| Crystal | Space group | System | observed | Theory | Theoretical band gap [eV] |
|---|---|---|---|---|---|
| tetragonal CoAl2 (001) | No. 139 | 16.6 Å film | - | WC | 0.00 |
| monoclinic Ga3Sb2As | No. 8 | - | - | PBEsol0 | 1.21 |
| C11b MoSi2 (001) | - | 11.7 Å film | - | DFT-PBE | 0.00 |
| tetragonal YLuN2 (110) | No. 123 | 9.5 Å film | - | DFT-HSE06 | 1.14 |
| Li2CN2 | I4/mmm | (100) surface, 5.6 Å film | - | PBE0@PBE | 5.10 |
| monoclinic PdSeS (001) | No. 14 | 5.8 Å film | bulk PdSeS (alloy, Pbca): band gap 0.65 eV | DFT-PBEsol | 0.58 |
| rutile GeO2 | P42/mnm | (100) surface, 11.1 Å film | bulk GeO2 (rutile, P42/mnm): band gap 4.68 eV | HSE06@PBE | 3.82 |
| monoclinic BaLa2Cl8 | No. 12 | - | - | DFT-PBEsol | 4.05 |
| monoclinic CdSnO3 (100) | No. 12 | 5.8 Å film | bulk CdSnO3 (Pnma): band gap 3.0 eV (powder) | optB88-vdW | 1.00 |
| HfZrN2O | Cm | - | - | HSE06@PBE | 3.08 |
| TeO2 | - | (001) film, about 9 Å thick, with Se for the outermost Te | - | HSE06@PBE | 3.81 |
| EuGe2-type BaSi2 | - | - | BaSi2 (orthorhombic): band gap 1.3 eV (polycrystal, resistivity vs temperature) | DFT-PBE | 0.00 |
| monoclinic ordered CoSi0.25Ge0.75 | No. 8 | - | - | DFT-PBEsol | 0.00 |
| alpha-Sr2CrO4 (001) | - | 12.7 Å film | Sr2CrO4 (I4/mmm): band gap 0.3 eV (film, in-plane optical conductivity) | DFT-r2SCAN | 0.00 |
| orthorhombic Cs4MnCoS4 | No. 23 | - | - | PBEsol+U | 1.75 |
| monoclinic ordered W0.75Mo0.25S2 | No. 8 | 2D form, 1 layer | W0.75Mo0.25S2 (alloy, P63/mmc): band gap 2.27 eV (1 layer, 300 K, scanning tunnelling spectroscopy) | PBE+D3(BJ) | 1.83 |